formula, symmetry, case, functional, remark, highest zone-center phonon [cm-1], experimental value
purple plague (AuAl2), Fm-3m, +0.5% uniaxial strain along [111], optB88-vdW, without LO-TO splitting, 246, -
PbSi2N4, "P21/m, No. 11", -, GFN1-xTB (tight binding), without LO-TO splitting, 930, -
yttrium aluminum oxide (YAlO3), "R-3, No. 148", -, DFT (LDA), without LO-TO splitting, 687, -
ordered In0.5Al1.5O3, "R-3, No. 148", -, MACE-MPA-0+D3(BJ) (machine-learned potential), without LO-TO splitting, 680, -
MoSeTe, -, "two-dimensional crystal, uniaxial strain εyy = -0.75%, y in-plane and ⊥ shortest lattice vector", PET-OMat-S (machine-learned potential), without LO-TO splitting, 316, -
intermetallic TiCu2Al, "P4/mmm, No. 123", -, DFT (LDA), without LO-TO splitting, 355, -
ordered Ge0.125Si0.875, "Amm2, No. 38", pressure: 4.5 GPa, PET-OMAD-S (machine-learned potential), without LO-TO splitting, 524, -
HfGeO4, "I-4m2, No. 119", -, SevenNet-l3i5 (machine-learned potential), without LO-TO splitting, 699, -
matlockite (PbFCl), "P4/nmm, No. 129", -, PET-OMat-S (machine-learned potential), without LO-TO splitting, 282, -
Ga3AsSb2, "Imm2, No. 44", -2.4% uniaxial strain parallel to [100], PBE+D3, "doubtful: the pseudopotential, basis or grid may have caused an error; without LO-TO splitting", 251, -
intermetallic AgPd6AuSn4, "P-3m1, No. 164", -, PET-MAD-S 1.6 (machine-learned potential), without LO-TO splitting, 171, -
palladium nickel germanide (Pd5NiGe3), "Amm2, No. 38", -, SevenNet-l3i5 (machine-learned potential), without LO-TO splitting, 241, -
hcp Ru, "P63/mmc, No. 194", -1% (0001) biaxial strain, DFT-PBEsol, without LO-TO splitting, 264, -
ZrSSe, -, "two-dimensional crystal, biaxial in-plane strain ε = +2%", DFT-PBEsol, without LO-TO splitting, 306, -
Sr2SbCl, P4/mmm, -, DFT-PBEsol, without LO-TO splitting, 249, -
LaRuSi, P4/nmm, -3% biaxial strain in the (001) plane, DFT-PBEsol, without LO-TO splitting, 385, -
SnS2, -, "sheet, +4% uniaxial strain along a shortest lattice vector", r²SCAN+D3(BJ), without LO-TO splitting, 354, -
rock-salt ScS, "Fm-3m, No. 225", "+1.5% biaxial strain in (110), no Poisson relaxation", DFT-PBEsol, without LO-TO splitting, 311, -
CuAu-ordered Ga0.5In0.5Sb, "P-4m2, No. 115", pressure: 1.5 GPa, r²SCAN+rVV10, without LO-TO splitting, 216, -
ordered Hg0.5Zn0.5S, "P3m1, No. 156", "+1% biaxial strain in (10-10), no Poisson relaxation", DFT-PBEsol, without LO-TO splitting, 314, -
strontium lead titanium oxide (SrPbTi2O6), "P4/mmm, No. 123", -, PET-MAD-S 1.6 (machine-learned potential), without LO-TO splitting, 706, -
manganese nickel antimonide (MnNiSb), "F-43m, No. 216", lattice fixed to that of MnPtSb, DFT-r2SCAN, without LO-TO splitting, 162, -
LiF, Fm-3m, -, PET-OMat-S (machine-learned potential), without LO-TO splitting, 253, highest zone-centre phonon 305.2 cm⁻¹
zinc-blende CdTe, -, -1% (110) biaxial strain, DFT-PBE, without LO-TO splitting, 140, unstrained CdTe (F-43m): highest zone-centre phonon 141 cm⁻¹ (Raman scattering)